First-principles data

| Formula | Symmetry | Case | Method | Remark | Theoretical electronic band gap [eV] | measured |
|---|---|---|---|---|---|---|
| α-stannous selenide | - | -1.2% (100) biaxial strain | GW (G0W0 from PBE) | - | 0.62 | unstrained SnSe (Pnma): band gap 0.9 eV (approximate) |
| MgGeO2 | C2/m | - | DFT (PBE) | - | 2.44 | - |
| AuPdSn8 | C222 | +0.8% [010] uniaxial strain | DFT (PBEsol) | - | 0.00 | - |
| LaScO3 (lanthanum scandium oxide) | P3m1 | - | LDA (VWN) | - | 3.53 | LaScO3 (Pnma): band gap 6.0 eV (onset of optical conductivity) |
| 3R-CuO2Sc | - | -1.2% [0001] uniaxial strain | MS2 | - | 2.22 | unstrained CuO2Sc (3-layer polytype, R-3m): optical gap 3.88 eV (powder, UV-vis absorption spectra) |
| ZrGa2-type Al2Ti | - | -1.2% (001) biaxial strain | DFT (PBEsol) | - | 0.00 | - |
| ferroelectric lithium metaniobate | R3c | -0.5% (10-10) biaxial strain | DFT-LDA | - | 3.33 | unstrained LiNbO3 (R3c): band gap 3.88 eV (UV absorption edge) |
| Ba2Cu3O8Y | P4/mmm | -0.75% (100) biaxial strain | AM05 | - | 0.00 | - |
| Ge4N8SiSn | Pm | -2.4% [100] uniaxial strain | mBJ | - | 3.27 | - |
| NiPdRu6Si4 | Pm | (001) in-plane biaxial strain of -2.25%, no out-of-plane cell relaxation | DFT (PBE) | - | 0.00 | - |
| HSeY | P-6m2 | +0.5% (0001) biaxial strain | mBJ+SOC | - | 2.31 | - |
| S3SeSnW | P3m1 | - | HSE03 | - | 0.24 | - |
| wurtzite ZnSe | P63mc | -1.5% biaxial strain in the (0001) plane | DFT (PBEsol) | - | 1.28 | unstrained ZnSe (wurtzite, P63mc): band gap 2.8 eV |
| CsCl-type platinum manganese | - | - | WC | not the ground state | 0.00 | MnPt (P4/mmm): band gap 0 eV (metallic, no gap) |
| AsO2 (arsenic dioxide) | P42/mnm | - | r2SCAN meta-GGA | - | 0.00 | - |
| F4SnSr | P4/nmm | - | HSE06@PBE | - | 4.39 | - |
| Ba2CuS3 | P-6 | constrained to the Ba2CuSe3 lattice | PBE+D3(BJ) | - | 0.00 | - |
| SiSn | Cm | +1% biaxial strain in the (001) plane | PBE0 | - | 1.11 | - |
| Ba3SiSe | Pm-3m | - | DFT (PBE) | - | 0.00 | - |
| Cd2MgO4Zn | P3m1 | -1.2% (10-10) biaxial strain | HSE06 hybrid DFT | - | 1.49 | - |
| C4Ge3Si7 | R3m | under 0.5 GPa pressure | rev-vdW-DF2 | - | 0.00 | - |
| Na2ZrWS4 | P-6m2 | +1.5% biaxial strain in the (11-20) plane | DFT (PBE) | - | 0.00 | - |
| PbV2O6 (lead(II) metavanadate) | Pnma | strained +3.6% in shear between [001] and [010] | DFT (PBEsol) | - | 2.01 | unstrained PbV2O6 (Pnma): band gap 2.6 eV |
| WSSe | P-3m1 | - | HSE06 hybrid DFT | - | 1.22 | WSSe (P3m1): optical gap 1.9 eV (film, 1 layer, 0 K, photoluminescence) |
| Cd2S3SeZn2 | Pmm2 | - | B3LYP | - | 2.67 | - |
| SeTeW | P-3m1 | - | DFT-LDA | - | 0.49 | - |
| AsPt2Sb | P-6m2 | +2% (0001) biaxial strain | PW91 | - | 0.00 | - |
| NaF (sodium fluoride) | Fm-3m | constrained to the AgF lattice | HSEsol+SOC | - | 7.52 | unstrained NaF (Fm-3m): band gap 11.5 eV (approximate) |
| layered lithium cobalt dioxide | - | +1.5% [0001] uniaxial strain | GW (G0W0 from PBEsol) | - | 1.83 | - |
| Al2CaO6Sr | P4/mmm | - | LDA (VWN) | - | 0.00 | - |
| CsCl-type RbI | Pm-3m | - | GW (G0W0 from PBE) | - | 5.45 | RbI (Fm-3m): band gap 6.24 eV (from Wannier series limit, n=1 and 2 lines, optical exciton series) |
| BLaPt3 | P6/mmm | +0.8% (0001) biaxial strain | DFT (PBEsol) | - | 0.00 | - |